crystal, symmetry, system, expt., theory, remark, result
willemite-II silicon nitride, -, at 4 gigapascals, Si3N4 (P63/m) at ambient pressure: highest zone-centre phonon = 1047 cm⁻¹ (Raman), GFN1-xTB (tight binding), without LO-TO splitting, highest-frequency Γ mode without LO–TO splitting 775 cm-1
W₃MoS₄Se₄, "Pmm2, orthorhombic", -, -, GFN1-xTB (tight binding), -, V/N 18 Å3/atom
boron nitride, -, two-dimensional structure, -, DFT (r2SCAN), without LO-TO splitting, highest-frequency Γ mode without LO–TO splitting 1371 cm-1
Sn₂CdZnO₄, "Pm, monoclinic", -, -, DFT-LDA, doubtful, reciprocal of the direction-averaged inverse hole effective mass 1.764 mₑ